Computed values

| Crystal | Symmetry | Case | Theory | Remark | Electron affinity [eV] | experiment |
|---|---|---|---|---|---|---|
| KAgTe(100) slab | P4/nmm | 14.2 Å thick | GGA-PBE | - | 2.6 | - |
| WSeS | C2/m | two-dimensional structure, number of layers: 1 | LDA | - | 3.9 | - |
| chalcopyrite CdGeAs2 | I-42d | (110) surface, 6.4 Å film | PW91 | - | 4.6 | - |
| CaPbTe2(11-20) slab | R-3m | 6.8 Å thick | PBE0@PBE | - | 3.2 | - |
| KCl | - | film, in (110) orientation,, about 11 Å thick, with silver in place of the outermost potassium | RPBE | - | 4.5 | - |
| wurtzite BN(10-10) slab | - | 4.4 Å thick | GGA-PBEsol | - | 1.2 | BN (cubic, F-43m): electron affinity = -0.3 eV |
| BiSbSeTe2 | - | two-dimensional structure | PBE+D3(BJ) | doubtful | 4.5 | - |
| InS | R3m | two-dimensional structure, thickness of 4 layers | LDA | - | 5.1 | - |
| GeSiO4(010) slab | Cmmm | 9.2 Å thick | LDA | - | 5.7 | - |
| In2GaAlN4(11-20) slab | P3m1 | 8.4 Å thick | LDA | - | 4.9 | - |
| cubic ScN(001) slab | - | 4.5 Å thick | HSE06+D3(BJ) | - | 2.3 | - |
| Ga2Al3As5(100) slab | I-4m2 | 6.1 Å thick | rSCAN | - | 5.0 | - |
| CsReN2F2(001) slab | C2/c | 12.2 Å thick | PBE0@PBE | - | 2.9 | - |
| sphalerite ZnSe(110) slab | - | 6.0 Å thick | GGA-PBE | - | 3.6 | electron affinity = 4.12 eV ((110) face, photoemission ionisation energy minus band gap) |
| MgI2 | - | Cu dopant on a Mg site (CuMg) in a sheet, site fraction 1/12 | HSE06+D3(BJ) | - | 5.8 | - |
| AlN | - | film, in (110) orientation,, about 9 Å thick, with gallium in place of the outermost aluminum | PBE0@PBE | - | 3.6 | - |